First-principles data

We ran r²SCAN on LaAsS (Pnma) and found that its volume is 24.1 Å³ per atom.
When příbramite (CuSbSe2) (Pnma) is calculated with r²SCAN+rVV10, the volume is 23.6 Å³ per atom.
When ScHf3Si4 (Pmm2) is calculated with r²SCAN+rVV10, the volume is 17.0 Å³ per atom.
We ran r²SCAN on titanium palladium nitride (Ti₂PdN) (P6₃/mmc) and found that its volume is 12.7 Å³ per atom.
We ran r²SCAN on ZnAl₂GeN₄ (Pmn2₁) and found that its volume is 10.9 Å³ per atom.
When Ba2H2S (P-3m1) is calculated with r²SCAN+rVV10, the volume is 25.5 Å³ per atom.
We ran HSE on copper mercury indium telluride (CuHgInTe₃) (Cm) and found that its volume is 32.1 Å³ per atom.
We ran r²SCAN on V72Ge23AsN24 (Fmm2) and found that its volume is 11.8 Å³ per atom.
We ran r²SCAN on MoP (P-6m2) and found that its volume is 14.4 Å³ per atom. Experimentally, MoP (P-6m2) has a volume of 14.35 Å³/atom (diffraction).
When Sr5Sn2Bi (I4/mcm) is calculated with r²SCAN, the volume is 37.7 Å³ per atom.
When zirconium nickel oxide (Zr₃NiO) (Cmcm) is calculated with r²SCAN, the volume is 16.0 Å³ per atom.
When CuSF (P1̄) is calculated with r²SCAN, the volume is 14.1 Å³ per atom.
When cesium zirconium arsenide (Cs₂ZrAs₂) (Ibam) is calculated with r²SCAN, the volume is 40.7 Å³ per atom.
When In₄Sb₂S₉ (P2₁/m) is calculated with HSE06+D3, the volume is 22.4 Å³ per atom.
When the Ti-Ir compound TiIr (Cmmm) is calculated with r²SCAN, the volume is 14.8 Å³ per atom. Experiment gives TiIr (P4/mmm) a volume of 14.74 Å³/atom (diffraction).
When Bi₄SiTe₇ (P3̄m1) is calculated with r²SCAN+rVV10, the volume is 33.2 Å³ per atom.
We ran r²SCAN on kesterite-type Ag₂ZnGeSe₄ and found that its volume is 24.8 Å³ per atom.
We ran r²SCAN+U on K4Fe2O5 (P21/c) and found that its volume is 16.7 Å³ per atom.
We ran r²SCAN+rVV10 on magnesium molybdenum oxide (Mg₃MoO₆) (R3) and found that its volume is 10.4 Å³ per atom.
When melilite-type Sr₂ZnGe₂O₇ is calculated with r²SCAN, the volume is 14.8 Å³ per atom. When it is measured, the volume is 14.84 Å³/atom (diffraction).
We ran r²SCAN on huntite (CaMg₃(CO₃)₄) and found that its volume is 10.1 Å³ per atom. When it is measured, the volume is 10.19 Å³/atom (diffraction).
We ran r²SCAN on AgInSiSe4 (I-4) and found that its volume is 26.1 Å³ per atom.
When ordered SrIn₁.₅Al₀.₅ (P3m1) is calculated with r²SCAN, the volume is 28.6 Å³ per atom.
When the Ca-In compound Ca₈In₃ (P1̄) is calculated with r²SCAN, the volume is 33.4 Å³ per atom.